GaAlSeS₂ (P3̄m1, No. 164) / G₀W₀@r2SCAN / computed G0W0 band gap 3.33 eV
Sr₃O₂(OH)₂ (R3̄m, No. 166) / G₀W₀@r2SCAN / computed G0W0 band gap 6.15 eV
pseudowollastonite-type SrGeO3 (C2/c) / G₀W₀@r2SCAN / computed G0W0 band gap 6.43 eV; vs expt.: band gap = 5.2 eV (optical transmission)
cesium orthoborate (R3̄c, No. 167) / G₀W₀@r2SCAN / computed G0W0 band gap 3.75 eV